Simulation summary

Q: What does PW91 give for orthorhombic ordered Hf0.25Ti0.75Si (Pmc21)?
A: The theoretical electronic band gap is 0.00 eV.

Q: What does WC give for tetragonal Ag5FBr4 (I4/mmm)?
A: The theoretical electronic band gap is 0.00 eV.

As measured, unstrained Nb3Ge (A15, Pm-3n) has a band gap of 0 eV (a metal, no gap).
Q: What does DFT-LDA give for A15 Nb3Ge (Pm-3n) (-1% biaxial strain in the (110) plane)?
A: The theoretical electronic band gap is 0.00 eV.

Task: estimate the GW (G0W0 from PBE) result for zincblende SnC.
Answer: theoretical electronic band gap 1.25 eV

Task: estimate the r²SCAN result for hexagonal NaNbSe2 (P63/mmc) (+1.2% biaxial strain in the (0001) plane).
Answer: theoretical electronic band gap 0.69 eV

When unstrained GaN (wurtzite, P63mc) is measured, the band gap is 3.5 eV (300 K).
Q: What does HSE give for wurtzite GaN (P63mc) (on the lattice of AlN)?
A: The theoretical electronic band gap is 3.71 eV.

Q: What does optB88-vdW give for CuS (P42/mmc) (-0.8% uniaxial strain along [100])?
A: The theoretical electronic band gap is 0.00 eV.

Q: What does DFT-LDA give for rhombohedral Nb2MnCoSb2 (R3m) (+3% uniaxial strain along [11-20])?
A: The theoretical electronic band gap is 0.26 eV.

Measurements on unstrained GeO2 (rutile, P42/mnm) find a band gap of 4.6 eV (single crystal, spectroscopic ellipsometry).
Q: What does GW (G0W0 from PBE) give for argutite (GeO2) (-0.5% biaxial strain in the (001) plane)?
A: The theoretical electronic band gap is 3.70 eV.

Q: What does GGA-PBEsol give for orthorhombic PtPdNiSi (Pmc21)?
A: The theoretical electronic band gap is 0.00 eV.

Task: estimate the PBEsol+U result for MnFeP2O6 (Cm) (on the lattice of MnFeAs2O6).
Answer: theoretical electronic band gap 0.00 eV

When SrHfO3 (cubic perovskite, Pm-3m) at ambient pressure is measured, the band gap is 6.1 eV.
Task: estimate the DFT-LDA result for rhombohedral SrHfO3 (R3m) (at 5 GPa).
Answer: theoretical electronic band gap 3.73 eV

Q: What does r2SCAN+D3(BJ) give for YbSi (Cmcm) (+0.8% uniaxial strain along [100]) (remark: 4f levels left out)?
A: The theoretical electronic band gap is 0.00 eV.

Task: estimate the GGA-PBEsol result for IrPt3Si4 (Pm) (+3% shear strain between [001] and [010]).
Answer: theoretical electronic band gap 0.00 eV

Q: What does GGA-PBE give for B2NP (R3m) (+1.5% biaxial strain in the (0001) plane)?
A: The theoretical electronic band gap is 0.54 eV.

Q: What does GGA-PBEsol give for rhombohedral CdCu3SnSiO8 (R3m)?
A: The theoretical electronic band gap is 0.21 eV.

Q: What does RPBE give for monoclinic BiSbSTe2 (Cm)?
A: The theoretical electronic band gap is 0.36 eV.

Task: estimate the GGA-PBEsol result for cubic MnGa2O4 (Fd-3m) (remark: not the ground state).
Answer: theoretical electronic band gap 0.40 eV

Task: estimate the DFT-LDA result for trigonal HfZr2S6 (P-3m1) (-1.2% biaxial strain in the (10-10) plane).
Answer: theoretical electronic band gap 0.00 eV

Experimentally, ZrS2 (P-3m1) has a band gap of 1.7 eV (1T).
Task: estimate the DFT-LDA result for ZrS2 (P-3m1).
Answer: theoretical electronic band gap 0.53 eV

In the lab, SnSSe (alloy, P-3m1) shows a band gap of 1.59 eV (nanostructure, diffuse reflectance).
Task: estimate the vdW-DF-cx result for trigonal SnSSe (P-3m1) (-1.6% biaxial strain in the (0001) plane).
Answer: theoretical electronic band gap 0.66 eV

Task: estimate the DFT-LDA result for trigonal MnCo5Pd2 (P3m1) (remark: doubtful).
Answer: theoretical electronic band gap 0.00 eV

In experiments on unstrained AlP (F-43m), the band gap is 2.52 eV.
Q: What does HSE give for zincblende AlP (F-43m) (-0.75% uniaxial strain along [001])?
A: The theoretical electronic band gap is 2.25 eV.

Q: What does DFT-LDA give for trigonal Mg3Hg3Se2Te4 (P3m1) (on the lattice of Cd3Hg3Se2Te4) (remark: doubtful: the gap is so narrow that the bands may be crossed or inverted)?
A: The theoretical electronic band gap is 0.04 eV.

Q: What does r²SCAN give for orthorhombic Sn7ZnO8 (Pmm2) (-1.5% biaxial strain in the (001) plane, other dimensions held)?
A: The theoretical electronic band gap is 0.66 eV.

Task: estimate the HSE result for Ge2ZrO6 (Immm).
Answer: theoretical electronic band gap 2.23 eV

Task: estimate the GGA-PBEsol result for K3RbNa4Se4 (P-43m) (on the lattice of K3RbNa4Te4).
Answer: theoretical electronic band gap 1.58 eV

As measured, Rb3Sb (β, Fm-3m) has a band gap of 1.0 eV.
Q: What does DFT-LDA give for hexagonal Rb3Sb (P63/mmc) (remark: doubtful: the gap is so narrow that the bands may be crossed or inverted)?
A: The theoretical electronic band gap is 0.05 eV.

Q: What does GGA-PBE give for orthorhombic SnGe2N4 (Imma) (-2% biaxial strain in the (001) plane)?
A: The theoretical electronic band gap is 1.11 eV.

Q: What does DFT-LDA give for WMoS3Se (P3m1) (+1.2% biaxial strain in the (0001) plane)?
A: The theoretical electronic band gap is 0.73 eV.

Experiment gives ScN (Fm-3m) a band gap of 0.9 eV.
Q: What does GW (G0W0 from PBE) give for layered hexagonal ScN?
A: The theoretical electronic band gap is 1.54 eV.

Task: estimate the revPBE result for a sheet of PbSnO2 (+1.5% uniaxial strain along a shortest lattice vector, other dimensions held).
Answer: theoretical electronic band gap 2.27 eV